Computed values

Q: What does CHGNet 0.3.0 (machine-learned potential) give for gamma-Ni?
A: The volume is 11 Å³/atom.
In the lab, Ni (Fm-3m) shows a volume of 10.94 Å³/atom (diffraction).